Simulation summary

optB88-vdW gives elpasolite Cs2NaLaCl6 in Fm-3m an average volume per atom of 32.9 A^3/atom.
LDA predicts that Hf3Ti2Ga3 in P63/mcm (+1.2% biaxial strain in the (0001) plane) has an average volume per atom of 17.3 A^3/atom.
SevenNet-0 (machine-learned potential) predicts that PbSb2Te4 in I-4m2, No. 119 has an average volume per atom of 36.5 A^3/atom.
PBE+D3(BJ) predicts that PtZrS2Se2 in P3m1, No. 156 has an average volume per atom of 21.9 A^3/atom.
PBE predicts that ordered AlP0.5As0.5 in P-4m2, No. 115 has an average volume per atom of 22.2 A^3/atom.
PBE gives AlAuMn6C2 in P4/mmm, No. 123 an average volume per atom of 11.6 A^3/atom.
EAM (force field) predicts that AlCo2Mo in P4/mmm, No. 123 (remark: doubtful: it relaxed to a cell whose proportions differ from the given one's by over 8%) has an average volume per atom of 13.6 A^3/atom.
PBE+D3 gives Ga3PAs2 in P3m1, No. 156 an average volume per atom of 22.5 A^3/atom.
PBE gives Sn5PbBa4O15 in P4/mmm, No. 123 an average volume per atom of 14.4 A^3/atom.
PBEsol gives V3W2C5 in I-4m2, No. 119 an average volume per atom of 11.8 A^3/atom.
PBEsol predicts that VMo4Si10 in I4/mmm (at 5 GPa) has an average volume per atom of 12.8 A^3/atom.
Measurements on InP (F-43m) find a volume of 25.27 Å³/atom (diffraction). r²SCAN+rVV10 gives InP an average volume per atom of 25.5 A^3/atom.
EAM (force field) gives Pd4PtCo4Fe3 in Pmm2, No. 25 an average volume per atom of 12.9 A^3/atom.
PBEsol gives MoTiGe in P-62m, No. 189 an average volume per atom of 15.4 A^3/atom.
Stillinger-Weber (force field) gives ordered Hg0.5Zn0.5Te in R3m, No. 160 (+2.4% biaxial strain in the (11-20) plane) an average volume per atom of 31.6 A^3/atom.
MACE-MPA-0 (machine-learned potential) gives ordered WGe0.5Si1.5 in Amm2, No. 38 an average volume per atom of 13.9 A^3/atom.
PET-OMAD-S (machine-learned potential) gives ordered Cd0.5Hg0.5Se in P-4m2, No. 115 an average volume per atom of 28.5 A^3/atom.
MACE-MPA-0 (machine-learned potential) predicts that NiMn2AuO4 in Pmmm, No. 47 has an average volume per atom of 11.6 A^3/atom.
As measured, unstrained RbCl (Fm-3m) has a volume of 35.63 Å³/atom (diffraction). PBEsol gives RbCl in Pm-3m (-1.2% biaxial strain in the (110) plane) an average volume per atom of 28.9 A^3/atom.
PBEsol predicts that Al3V3N8 in P-6 (+1.6% uniaxial strain along [1-100]) has an average volume per atom of 12.4 A^3/atom.
As measured, TiSrO3 (Pm-3m) has a volume of 11.91 Å³/atom (diffraction). rigid-ion Morse (force field) predicts that cubic perovskite TiSrO3 (started as Pm-3m) has an average volume per atom of 12.1 A^3/atom.
PET-OMat-S (machine-learned potential) predicts that Ni2CuO4 in Fd-3m, No. 227 has an average volume per atom of 10.1 A^3/atom.
Measurements on unstrained CdS (F-43m) find a volume of 24.81 Å³/atom (diffraction). TPSS predicts that zinc blende CdS (+3% biaxial strain in the (111) plane) has an average volume per atom of 27.1 A^3/atom.
Experimentally, Sb (R-3m) has a volume of 29.99 Å³/atom (78 K, diffraction). TPSS gives Sb in Cmmm, No. 65 an average volume per atom of 29.6 A^3/atom.